Calculated properties

1. orthorhombic NbVFe (No. 74), constrained to the NbMnFe lattice: MACE-MPA-0 (machine-learned potential) lowest optical phonon at the zone centre (negative if imaginary) 129.2 cm⁻¹
2. cubic Ba2Rh (No. 225), constrained to the Sr2Rh lattice: PBEsol density of states within about 0.2 eV of the Fermi level 0.723 states/eV per atom, mean Fermi velocity 4.517 10⁵ m/s
3. orthorhombic Sr2PdPtCd6 (No. 38): r2SCAN formation energy -0.44 eV per atom
4. NaAg3ZrSe4 (P-43m): r2SCAN0 computed band gap 3.05 eV
5. cubic TiIrAgCu (No. 216): PET-OMAD-S (machine-learned potential) formation energy -0.18 eV per atom
6. tetragonal Ca2ZnSnN (No. 123): MACE-MPA-0 (machine-learned potential) bulk modulus 60 GPa
7. orthorhombic CsMgZn3As3 (No. 25): r2SCAN electron effective mass 0.22 electron masses
8. Ga2AlN3 (P3m1): PBEsol computed smallest direct gap 2.302 eV; vs expt.: Ga2AlN3 (alloy, P63mc): band gap 4.09 eV (film, photoluminescence peak)